| formula | symmetry | case | functional | remark | highest optical phonon frequency at Γ [1/cm] | measured |
|---|---|---|---|---|---|---|
| hexagonal Sn₂SbI | P6̄m2 | - | DFT (LDA) | without LO-TO splitting | 146 | - |
| W2S3Se | Pmm2 | -1% uniaxial strain along [001] | PBE+D3(BJ) | without LO-TO splitting | 432 | - |
| tetradymite-type Sb2SeTe2 | R-3m | +1.6% biaxial strain in the (0001) plane | PBE+D3(BJ) | without LO-TO splitting | 174 | unstrained Sb2SeTe2 (rhombohedral tetradymite-type, R-3m): highest zone-centre phonon 168 cm⁻¹ (300 K, polarised micro-Raman) |
| rhombohedral GaBAs₂ | R3m | +1% biaxial strain in the (10-10) plane | DFT (PBEsol) | without LO-TO splitting | 626 | - |